DFT results

Calculations on CsRbPb2I6 (space group P4/mmm) (at 1.5 GPa) with hybrid DFT (HSE06) yield a calculated minimum direct energy gap of 1.593 eV.
With PBE+U, we obtain for Sr2ZrTiO6 (space group I4/m) a calculated minimum direct energy gap of 2.888 eV.
With HSE06@PBE, we obtain for cubic BAs (space group F-43m, No. 216) (ε_biax = -1.6% in the (001) plane) a calculated minimum direct energy gap of 3.962 eV. Measurements on unstrained BAs (F-43m) find a smallest direct gap of 4.12 eV (298 K, ellipsometry).
Calculations on Al2Ga2GeO8 (space group C2/m, No. 12) (using the Ga2Al2SiO8 cell parameters) with HSE06@PBE yield a calculated minimum direct energy gap of 5.511 eV.
Calculations on ordered Hg0.5Zn0.5S (space group P3m1, No. 156) (ε_biax = -0.8% in the (0001) plane) with PBE0@PBE yield a calculated minimum direct energy gap of 1.920 eV.
With DFT-PBEsol, we obtain for ordered Hf0.5Zr0.5O2 (space group Pc, No. 7) a calculated minimum direct energy gap of 4.157 eV.
With HSE06@PBE, we obtain for ordered Ga0.75Al0.25N (space group Cm, No. 8) (ε_biax = +2% in the (001) plane) a calculated minimum direct energy gap of 3.138 eV. In experiments on Ga0.75Al0.25N (alloy, P63mc), the band gap is 3.95 eV (film, 106 nm, 300 K, spectroscopic ellipsometry).
With optB88-vdW, we obtain for CuInI3Br (space group Cm) a calculated minimum direct energy gap of 0.379 eV.